PET-OMAD-S (machine-learned potential) run on Sn₄Ge₁₀SiC (P1), -0.75% biaxial strain in the (001) plane finished: energy relative to the unstrained structure = 0.963 meV/atom, average of the two in-plane principal stresses (tension taken as positive) = -0.860 GPa
hybrid DFT (HSE06) run on Sc5Pt4In (P4/mmm) finished: calculated energy band gap = 0.00 eV
DFT (PBEsol) run on ordered Sr₀.₅Ca₀.₅Te₂ (P4/nbm) finished: power reflection coefficient at 589 nm = 41.39 %, 589 nm refractive index = 4.170, 193 nm refractive index = 1.427, k at 193 nm = 1.909
DFT (r2SCAN) run on W₄IrPt₃ (Fmm2), +0.8% uniaxial strain along [010] finished: longest W–X distance (X = first-shell neighbor) = 2.834 Å, mean transverse normal strain = -0.188 %
hybrid DFT (HSE06) run on Li₂BaNb₂O₇ (I4/mmm), on the lattice of Li2SrNb2O7 finished: calculated energy band gap = 3.00 eV
DFT (LDA) run on InAl₅SbAs₅ (Pmm2) (remark: doubtful: it includes the strain energy of another functional's geometry) finished: formation energy from the elements = -0.35 eV atom⁻¹
LAK run on Co4AuSn5 (P4/mmm), on the lattice of Co4AuGa5 finished: magnetization M = 0.20 μB per atom
SevenNet-0 (machine-learned potential) run on Pb₇STe₆ (C2/m), +1% biaxial strain in the (001) plane finished: energy relative to the unstrained structure = 1.431 meV/atom, average of the two in-plane principal stresses (tension taken as positive) = 0.667 GPa
MS2 run on ordered Hf₀.₅Ti₀.₅O₂ (Cmmm) (remark: doubtful: it includes the strain energy of another functional's geometry) finished: formation energy from the elements = -3.27 eV atom⁻¹; vs measured: HfTiO4 (orthorhombic alpha-PbO2 type, disordered, Pbcn): formation enthalpy = -2034 kJ/mol (powder, 298 K, oxide-melt solution calorimetry with tabulated oxide enthalpies)
SevenNet-l3i5 (machine-learned potential) run on Ti₂Co₃NiSi₄ (C222) finished: formation energy from the elements = -0.68 eV atom⁻¹
DFT (r2SCAN) run on YZn₄In (Cmmm) finished: N(E) within ~0.2 eV of EF = 0.281 states/eV per atom
DFT (PBEsol) run on Ag₃AsO₄ (R3c) finished: cell volume per atom = 14.2 Å3/atom; vs measured: Ag3AsO4 (P-43n): volume = 14.31 Å³/atom (diffraction)
DFT (PBEsol) run on ordered Pt₂Si₀.₅Ge₀.₅ (Pmn2₁) finished: formation energy from the elements = -0.51 eV atom⁻¹
rVV10 run on V₅WFe₄ (P4/mmm) finished: formation energy from the elements = -0.10 eV atom⁻¹
r²SCAN+rVV10 run on MoTiSe₂Te₂ (P3m1), at 1.5 GPa finished: N(E) within ~0.2 eV of EF = 0.392 states/eV per atom
mBJ run on Ag₅Se₂Cl (C2/m), +2.4% biaxial strain in the (001) plane, other dimensions held finished: calculated energy band gap = 1.42 eV
DFT (r2SCAN) run on KCd₂InS₄ (I4̄2m) (remark: doubtful: it relaxed to a cell whose proportions differ from the given one's by over 8%) finished: formation energy from the elements = -0.90 eV atom⁻¹
hybrid DFT (HSE06) run on MgNdNi2P2 (P-3m1) finished: cell volume per atom = 15.3 Å3/atom
DFT (r2SCAN) run on ZrGe (Pnma), -2.25% biaxial strain in the (001) plane, other dimensions held finished: average distance from each atom to its closest neighbor = 2.655 Å, shortest Ge nearest-neighbour distance = 2.592 Å, longest Ge–X distance (X = first-shell neighbor) = 3.002 Å
DFT (PBEsol) run on TlCuO (P2₁/m) finished: formation energy from the elements = -0.42 eV atom⁻¹
PET-OMat-S (machine-learned potential) run on cubic perovskite SrFeO₃ (Pm3̄m), -1% biaxial strain in the (001) plane finished: cell volume per atom = 11.7 Å3/atom
DFT (PBEsol) run on YSe₂ (C2/m), on the lattice of ScSe2 finished: N(E) within ~0.2 eV of EF = 0.365 states/eV per atom
QSGW run on PbGe₃Te₄ (R3m), at 2 GPa finished: calculated energy band gap = 0.83 eV
DFT (LDA) run on BiAs7O12 (P1) (remark: doubtful: it includes the strain energy of another functional's geometry) finished: formation energy from the elements = -1.25 eV atom⁻¹